First-principles data

DFT-HSE06 gives β-barium hexafluorozirconate a heat of formation of -4.03 eV/atom.

SevenNet-0 (machine-learned potential) gives hexagonal AgNi2In (space group P63/mmc, #194) a heat of formation of 0.05 eV/atom.

DFT-r2SCAN gives orthorhombic LuRhPtAu (space group Pmmm, #47) a heat of formation of -0.86 eV/atom.

DFT-PBEsol predicts that chalcopyrite silver indium telluride has a heat of formation of -0.22 eV/atom. When it is measured, the formation enthalpy is -115 kJ/mol (at 298 K, by electromotive force measurements).

AM05 gives tetragonal Pd2Au2Al (space group I4/mmm, #139) a heat of formation of -0.51 eV/atom.

r2SCAN+SOC gives tetragonal Ba2P (space group I41/amd, #141) a heat of formation of -0.98 eV/atom.

r2SCAN+rVV10 gives rhombohedral Ba2SrMn2O8 (space group R-3m, #166) a heat of formation of -2.61 eV/atom.

DFT-r2SCAN gives cubic Sr2InNbO6 (space group Fm-3m, #225) a heat of formation of -2.86 eV/atom.

PET-OMat-S (machine-learned potential) gives tetragonal CaTi2Pt2 (space group I4/mmm, #139) a heat of formation of -0.81 eV/atom.

r2SCAN+rVV10 predicts that Fe8Co2AlSn (space group I4/mmm) (remark: doubtful: it includes the strain energy of another functional's geometry) has a heat of formation of -0.02 eV/atom.

DFT (LDA) predicts that orthorhombic La3LuS4 (space group Cmmm, #65) has a heat of formation of -2.27 eV/atom.

optB88-vdW predicts that IrNiCuAl3 (space group P4mm) has a heat of formation of -0.63 eV/atom.

DFT (LDA) gives tetragonal BeZnPbSiAs4 (space group I-4, #82) (remark: doubtful: it includes the strain energy of another functional's geometry) a heat of formation of -0.06 eV/atom.

SCAN predicts that tetragonal ordered Mg0.6Hg0.4Se (space group I-4m2, #119) has a heat of formation of -0.93 eV/atom.

DFT-PBEsol gives orthorhombic WMoIrRh (space group Pmmm, #47) a heat of formation of -0.26 eV/atom.

DFT-PBEsol gives triclinic Zn2Hg4Se3S3 (space group P1, #1) a heat of formation of -0.38 eV/atom.

SG4 gives trigonal HgB2C8N8 (space group P-3m1, #164) (remark: doubtful: it includes the strain energy of another functional's geometry) a heat of formation of 0.44 eV/atom.

PET-OMat-S (machine-learned potential) predicts that orthorhombic Pb3ZnSe4 (space group Amm2, #38) has a heat of formation of -0.50 eV/atom.

r2SCAN+rVV10 predicts that monoclinic PbZn5S4Te2 (space group Cm, #8) has a heat of formation of -0.69 eV/atom.

RPA@r2SCAN gives tetragonal PtRhAl2 (space group I4/mmm, #139) (remark: doubtful: it includes the strain energy of another functional's geometry) a heat of formation of -1.04 eV/atom.

DFT-HSE06 predicts that monoclinic Na2LaBiTeS3 (space group Pm, #6) (remark: doubtful: it includes the strain energy of another functional's geometry) has a heat of formation of -1.33 eV/atom.

DFT-HSE06 gives rhombohedral Sr2AsCl (space group R-3m, #166) a heat of formation of -1.83 eV/atom.

DFT-HSE06 gives orthorhombic CuSbS (space group Pnma, #62) a heat of formation of -0.24 eV/atom.

DFT-HSE06 predicts that trigonal TaSi4C5 (space group P3m1, #156) (remark: doubtful: it includes the strain energy of another functional's geometry) has a heat of formation of -0.13 eV/atom.